Compound	Space group	Theory	Remark	Formation energy from the elements [eV/atom]	expt.
Ca2Pt2CoNiP4	C222	DFT (PBEsol)	-	-0.9	-
Ag1 Pt4	R-3m	WC	doubtful: it includes the strain energy of another functional's geometry	0.0	-
C1 Mo2 Nb1	Cmcm	DFT (PBEsol)	-	-0.1	-
H6 K1 Lu1 Ru1	F-43m	DFT (PBEsol)	-	-0.4	-
Ba1 O3 Ta1	P4/mmm	HSE06 hybrid DFT	-	-2.9	-
Pd1 Sn3 Sr2	Cm	HSE06 hybrid DFT	-	-0.7	-
Ni6 Ti1 V1	Cmmm	DFT (PBEsol)	-	-0.4	-
Mg3 Se5 Sn3 Te1	P3m1	HSE06 hybrid DFT	-	-0.7	-
Fe2 I1 K1 O6	R3	DFT (PBEsol)	-	-1.1	-
Ba1 Ga1 Rh2	R-3m	rev-vdW-DF2	-	-0.4	-
Mg4SSe2Te	R3m	PET-OMat-S (machine-learned potential)	-	-1.2	-
TiNbWAl	P4mm	HSE06 hybrid DFT	-	-0.3	-
ordered Cs0.75Rb0.25O	C2	MACE-MPA-0 (machine-learned potential)	-	-1.1	-
Bi1 In1 O8 Ta2	P-1	r²SCAN+D3(BJ)-ATM	doubtful: it includes the strain energy of another functional's geometry	-2.5	-
strontium orthotitanate	Pbam	r²SCAN+rVV10	-	-3.3	Sr2TiO4 (I4/mmm): formation enthalpy -2288 kJ/mol (298 K, Kubaschewski's thermochemical tables)
As1 Nb2 P2 Ta1	Imm2	SG4	-	-1.0	-
Al3 Co2 Rh1	Cmmm	BLYP	-	-0.7	-
Ca1 Nb1 O3	I4/mcm	HSE06 hybrid DFT	-	-2.8	-
RbY2TlSe4	P-6m2	HSE06 hybrid DFT	doubtful: it includes the strain energy of another functional's geometry	-1.8	-
Hf1 Nb1 Ni1 Si3	Amm2	RPA@r²SCAN	-	-0.4	-
Ir3Ga	P4/mmm	HSE06 hybrid DFT	doubtful: it includes the strain energy of another functional's geometry	-0.2	-
SrAuSi3	I4mm	r2SCAN meta-GGA	-	-0.4	-
HfScB4	P6/mmm	HSE06 hybrid DFT	-	-1.0	-
Cd1 Ge2 O6 Sn1	R3	DFT-LDA	doubtful: it relaxed to a cell whose proportions differ from the given one's by over 8%	-1.8	-
Cs2V2TeSSe4	P1	HSE06 hybrid DFT	-	-0.9	-
FeRuB2	Imm2	OFR2	-	-0.2	-
SrPtCu	P-6m2	r2SCAN meta-GGA	-	-0.6	-
Mg2LaCdP3	P63/mmc	PET-MAD-S 1.6 (machine-learned potential)	-	-1.0	-
LiZnSBr	P3m1	r2SCAN meta-GGA	-	-1.3	-
Hf2 In1 S1	R3m	BLYP	-	-0.6	-
Ti3WIr2	P4/mmm	vdW-DF-cx	doubtful: it includes the strain energy of another functional's geometry	-0.7	-
KBa2SbO	P4/mmm	r2SCAN meta-GGA	-	-1.7	-